First-principles data

hafnium ruthenium iron germanide HfRuFeGe in F-43m, cubic by r2SCAN+rVV10 → theoretical band gap 0.3 eV
NbRuCoGa in F-43m by r2SCAN → bulk modulus 217 GPa
TaVS5 in P-1 by PBEsol → density of states within about 0.4 eV of the Fermi level 0.514 states/eV per atom
yttrium silicide YSi<sub>2</sub> in Fm-3m, cubic by r2SCAN+SOC → volume 24 Å³ per atom [lab value: YSi2 (P6/mmm): volume 17.53 Å³/atom (diffraction)]
cesium rubidium rhodium oxide Cs<sub>2</sub>RbRhO<sub>6</sub> in Fm-3m, cubic, (001) in-plane biaxial strain of +1% by r2SCAN → energy relative to the unstrained cell 0.892 meV/atom, mean in-plane stress, positive in tension 0.883 GPa
La<sub>2</sub>Ni<sub>2</sub>SnSiN<sub>2</sub> in P4mm, tetragonal by WC → density of states within about 0.2 eV of the Fermi level 0.469 states/eV per atom
hafnium niobium molybdenum nitride Hf<sub>2</sub>Nb<sub>3</sub>MoN<sub>6</sub> in Amm2, orthorhombic, (001) in-plane biaxial strain of -1% by r2SCAN → lattice constant a 5.519 Å, lattice constant b 2.973 Å, lattice constant c 15.65 Å, density 10.55 g/cm³, mean distance to the nearest neighbour 2.187 Å, shortest distance from Hf to its first shell of neighbours 2.219 Å
Fe11Si in Cmmm, at 6 GPa by PBEsol → volume 11 Å³ per atom